HfTaNbAu (I4/mmm, #139) / DFT-LDA / density of states within about 0.4 eV of the Fermi energy 0.866 states/eV per atom
Ni3Pd (Fmmm, #69) / WC / density of states within about 0.4 eV of the Fermi energy 1.512 states/eV per atom / DOS spin polarization near EF -63.37 % / maximum local spin moment 0.725 Bohr magnetons
Ni2Pt (P-3m1, #164) / PBEsol+SOC / density of states within about 0.4 eV of the Fermi energy 1.497 states/eV per atom / maximum local spin moment 0.723 Bohr magnetons / maximum on-site orbital magnetic moment (absolute value) 0.060 Bohr magnetons
La2AlGe (C2) / SCAN / density of states within about 0.4 eV of the Fermi energy 0.799 states/eV per atom
Fe3GaSi2 (P6/mmm, #191), biaxially strained by +1.6% in the (0001) plane, cell otherwise fixed / HSE03 / density of states within about 0.4 eV of the Fermi energy 0.319 states/eV per atom / maximum local spin moment 2.688 Bohr magnetons / elastic strain energy 7.000 meV atom⁻¹ / ⟨σ∥⟩ (tension positive) 4.604 GPa
LuWO4 (P2/c), at 15 GPa / DFT (r2SCAN) / density of states within about 0.4 eV of the Fermi energy 0.413 states/eV per atom
HfV2C2 (Immm) / hybrid DFT (HSE06) / density of states within about 0.4 eV of the Fermi energy 0.270 states/eV per atom
WC-type VN (P-6m2) / DFT-LDA / density of states within about 0.4 eV of the Fermi energy 0.239 states/eV per atom
Co4CuAgAl2 (Cmmm, #65) / hybrid DFT (HSE06) / density of states within about 0.4 eV of the Fermi energy 0.211 states/eV per atom / DOS spin polarization near EF 25.96 % / frequency of the highest optical mode at Γ in the computed cell 303.5 cm-1 / maximum local spin moment 1.973 Bohr magnetons
YCoC (P42/mmc, #131) / hybrid DFT (HSE06) / density of states within about 0.4 eV of the Fermi energy 0.313 states/eV per atom / DOS spin polarization near EF -30.55 % / maximum local spin moment 2.020 Bohr magnetons
HfSnZrSe5Te (Cm) / vdW-DF-cx / density of states within about 0.4 eV of the Fermi energy 0.268 states/eV per atom / mixing energy relative to Hf2ZrSe5Te and Sn2ZrSe5Te in the Cm structure 16.51 meV atom⁻¹
MgCu4P2 (P42/mnm, #136) / hybrid DFT (HSE06) / density of states within about 0.4 eV of the Fermi energy 0.086 states/eV per atom
InAl6Sb3As4 (C2/m) / r²SCAN+SOC / density of states within about 0.4 eV of the Fermi energy 0.341 states/eV per atom
MoPt3 (P63/mmc) / WC / density of states within about 0.4 eV of the Fermi energy 0.817 states/eV per atom
γ′-Ni3Al / PBEsol+SOC / density of states within about 0.4 eV of the Fermi energy 0.985 states/eV per atom / maximum local spin moment 0.235 Bohr magnetons / maximum on-site orbital magnetic moment (absolute value) 0.015 Bohr magnetons [observed: ordered moment = 0.075 μB (cubic Cu3Au type (L1_2), for Ni, magnetisation)]
Be3Mn3Se4Te2 (P3m1, #156) / DFT (r2SCAN) (remark: not the ground state) / density of states within about 0.4 eV of the Fermi energy 0.197 states/eV per atom / DOS spin polarization near EF -75.94 % / maximum local spin moment 4.474 Bohr magnetons
Cu4AlGaS6 (Cm, #8), biaxially strained by +2.4% in the (001) plane, cell otherwise fixed / r²SCAN+D4 / density of states within about 0.4 eV of the Fermi energy 0.540 states/eV per atom / elastic strain energy 12.57 meV atom⁻¹ / ⟨σ∥⟩ (tension positive) 4.448 GPa
CsCl-type RuSi (Pm-3m) / DFT (r2SCAN) / density of states within about 0.4 eV of the Fermi energy 0.144 states/eV per atom / Hill-averaged shear modulus GH 125.4 GPa / Young's modulus (Voigt–Reuss–Hill average) 327.9 GPa / elastic stiffness coefficient c11 559.3 GPa / elastic stiffness coefficient c12 145.4 GPa / elastic stiffness coefficient c44 88.62 GPa
Au3Ga3SSe5 (Cm), on the lattice of In3Ga3SSe5 / rVV10 / density of states within about 0.4 eV of the Fermi energy 0.347 states/eV per atom
LaPdZnGa2 (F222, #22) / r²SCAN+SOC / density of states within about 0.4 eV of the Fermi energy 0.583 states/eV per atom
GdSc4 (I4/mmm) / hybrid DFT (HSE06) / density of states within about 0.4 eV of the Fermi energy 0.930 states/eV per atom / DOS spin polarization near EF 9.73 % / maximum local spin moment 7.524 Bohr magnetons
Ge5Se6 (C2/m, #12) / r²SCAN+rVV10 / density of states within about 0.4 eV of the Fermi energy 0.404 states/eV per atom
Pd5Pt3Si4 (I-42m, #121) / DFT-LDA / density of states within about 0.4 eV of the Fermi energy 0.373 states/eV per atom
W4Si7Ge (Imm2, #44) / hybrid DFT (HSE06) / density of states within about 0.4 eV of the Fermi energy 0.071 states/eV per atom / mixing energy relative to WSi2 and WGe2 in the I4/mmm structure 9.871 meV atom⁻¹
Ag3SbO4 (P-43n), +2% uniaxial strain along [110], other dimensions held / DFT (PBEsol) / density of states within about 0.4 eV of the Fermi energy 0.345 states/eV per atom / elastic strain energy 0.782 meV atom⁻¹ / applied uniaxial stress (σ > 0 for tension) 1.217 GPa
θ-MnN (I4/mmm, #139) / AM05 / density of states within about 0.4 eV of the Fermi energy 0.455 states/eV per atom / maximum local spin moment 3.142 Bohr magnetons [observed: MnN (θ, tetragonally distorted rocksalt, I4/mmm): ordered moment = 3.3 μB (for Mn, 298 K, neutron powder diffraction)]
Nb2CuRh (C2/m, #12) / DFT (r2SCAN) / density of states within about 0.4 eV of the Fermi energy 0.736 states/eV per atom / frequency of the highest optical mode at Γ in the computed cell 271.8 cm-1 / mixing energy relative to NbRh and NbCu in the P2/m structure -28.00 meV atom⁻¹
AlAu2Cu9 (P-3m1, #164) / DFT (r2SCAN) / density of states within about 0.4 eV of the Fermi energy 0.296 states/eV per atom / frequency of the highest optical mode at Γ in the computed cell 301.1 cm-1 / mixing energy relative to AuCu3 and AlCu3 in the Pm-3m structure 19.56 meV atom⁻¹
δ1-MoN / OFR2 / density of states within about 0.4 eV of the Fermi energy 0.557 states/eV per atom
WPd3 (Fmmm, #69) / DFT-LDA / density of states within about 0.4 eV of the Fermi energy 0.658 states/eV per atom
CaIn2Ge2 (C2/m, #12) / hybrid DFT (HSE06) / density of states within about 0.4 eV of the Fermi energy 0.094 states/eV per atom
Mg2Hf2As3P (Pm, #6) / DFT (r2SCAN) / density of states within about 0.4 eV of the Fermi energy 0.145 states/eV per atom / frequency of the highest optical mode at Γ in the computed cell 279.2 cm-1 / mixing energy relative to MgHfAs2 and MgHfP2 in the R-3m structure 3.467 meV atom⁻¹